Calculated properties

Measurements on BaTe (Fm-3m) find a volume of 42.62 Å³/atom (diffraction). When rock-salt BaTe (Fm-3m) is calculated with PET-OMat-S (machine-learned potential), the cell volume per atom is 44.6 Å^3/atom. We ran GFN1-xTB (tight binding) on SnGe (P63mc) and found that its cell volume per atom is 28.3 Å^3/atom. We ran MACE-MPA-0 (machine-learned potential) on orthorhombic InSc$_3$YN$_5$ (Imm2) (under 15 GPa pressure) and found that its cell volume per atom is 11.6 Å^3/atom. When tetragonal Mg$_4$NSbI$_2$ (I$\bar{4}$m2) is calculated with SevenNet-0 (machine-learned potential), the cell volume per atom is 24.7 Å^3/atom. When hexagonal ordered Mg$_{0.75}$Zn$_{0.25}$O (P$\bar{6}$m2) is calculated with rigid-ion Morse (force field), the cell volume per atom is 11.2 Å^3/atom. We ran EAM (force field) on tetragonal AlW$_2$ (P4$_2$/mnm) (under biaxial strain of +0.5% in the (110) plane) and found that its cell volume per atom is 16.6 Å^3/atom. When B2 RuSi (under biaxial strain of +2% in the (001) plane) is calculated with DFT-r2SCAN, the cell volume per atom is 12.8 Å^3/atom. When trigonal PbSi$_2$CGe$_2$ (P3m1) is calculated with AM05, the cell volume per atom is 18.3 Å^3/atom. Measurements on Al (Fm-3m) find a volume of 16.60 Å³/atom (diffraction). When hexagonal close-packed Al is calculated with DFT-PBEsol, the cell volume per atom is 16.3 Å^3/atom. Experimentally, unstrained Pt3Ag (Pm-3m) has a volume of 14.83 Å³/atom (diffraction). We ran DFT-PBE on L12 Pt$_3$Ag (-3% strain applied along the [001] axis) and found that its cell volume per atom is 16.0 Å^3/atom. When monoclinic TaScO$_4$ (C2/c) is calculated with PET-OMAD-S (machine-learned potential), the cell volume per atom is 10.9 Å^3/atom. When Ti2MoN3 (Immm) (at 12 GPa) is calculated with DFT-r2SCAN, the cell volume per atom is 9.4 Å^3/atom. When tetragonal ZnCo$_6$GeC$_2$ (P4/mmm) (under biaxial strain of -1.6% in the (001) plane) is calculated with DFT (LDA), the cell volume per atom is 9.6 Å^3/atom. When rhombohedral SnPbSTe (R3m) (under biaxial strain of -1% in the (0001) plane) is calculated with MACE-MPA-0 (machine-learned potential), the cell volume per atom is 30.4 Å^3/atom. We ran DFT-PBEsol on tetragonal Al$_5$CuNbTi (P4/mmm) (under biaxial strain of +1% in the (001) plane) and found that its cell volume per atom is 15.5 Å^3/atom. When hexagonal Mg$_7$Li (P$\bar{6}$m2) is calculated with DFT (LDA), the cell volume per atom is 21.1 Å^3/atom. When tetragonal Ni$_3$Co$_4$Mn (P$\bar{4}$m2) (under biaxial strain of +1.5% in the (100) plane) is calculated with DFT-PBEsol, the cell volume per atom is 10.7 Å^3/atom. We ran DFT-PBEsol on orthorhombic ordered Ge$_{0.375}$Si$_{0.625}$ (Cmm2) (-0.8% strain applied along the [010] axis) and found that its cell volume per atom is 21.0 Å^3/atom. As measured, HfO2 (P21/c) has a volume of 11.53 Å³/atom (diffraction). When t-HfO$_2$ is calculated with PBEsol+SOC, the cell volume per atom is 10.9 Å^3/atom. When trigonal Ag$_6$TeSe$_5$ (P3m1) (under biaxial strain of -1.5% in the (0001) plane) is calculated with MACE-MPA-0 (machine-learned potential), the cell volume per atom is 26.6 Å^3/atom. When rhombohedral Sc$_2$CS (R3m) is calculated with DFT-PBE, the cell volume per atom is 20.0 Å^3/atom. We ran DFT-PBEsol on MnFe2Ni9 (Cmmm) (-1% biaxial strain in the (001) plane) and found that its cell volume per atom is 10.6 Å^3/atom. When unstrained LuKS2 (R-3m) is measured, the volume is 24.61 Å³/atom (301 K, diffraction). When rhombohedral LuKS$_2$ (R$\bar{3}$m) (under biaxial strain of +1.5% in the (10$\bar{1}$0) plane) is calculated with PBEsol+D3(BJ), the cell volume per atom is 23.4 Å^3/atom. When orthorhombic ordered AlP$_{0.4}$As$_{0.6}$ (Imm2) is calculated with PET-MAD-S 1.6 (machine-learned potential), the cell volume per atom is 21.9 Å^3/atom. We ran DFT (LDA) on BaCuSnO4 (I4mm) (at 8 GPa) and found that its cell volume per atom is 12.5 Å^3/atom. When rhombohedral HfAl$_2$CaO$_6$ (R32) is calculated with DFT (LDA), the cell volume per atom is 9.5 Å^3/atom. When orthorhombic ordered Hf$_{0.75}$Zr$_{0.25}$O$_2$ (Pmm2) (under biaxial strain of +2.4% in the (100) plane) is calculated with DFT-PBE, the cell volume per atom is 11.6 Å^3/atom. We ran DFT-PBE on hexagonal Au$_2$PtAg (P$\bar{6}$m2) and found that its cell volume per atom is 17.2 Å^3/atom. In experiments on Au (Fm-3m), the volume is 16.96 Å³/atom (diffraction). When Au is calculated with DFT-PBEsol, the cell volume per atom is 17.3 Å^3/atom. We ran RPBE on tetragonal Ni$_3$PtGe$_4$ (P4/mmm) (under 10 GPa pressure) and found that its cell volume per atom is 13.5 Å^3/atom. Experimentally, MgO (Fm-3m) has a volume of 9.34 Å³/atom (diffraction). When MgO is calculated with LAK, the cell volume per atom is 9.3 Å^3/atom. Experiment gives Ti2N (I41/amd) at ambient pressure a volume of 12.58 Å³/atom (diffraction). When δ′-Ti$_2$N (I4$_1$/amd) (under 5 GPa pressure) is calculated with DFT-PBE, the cell volume per atom is 12.4 Å^3/atom.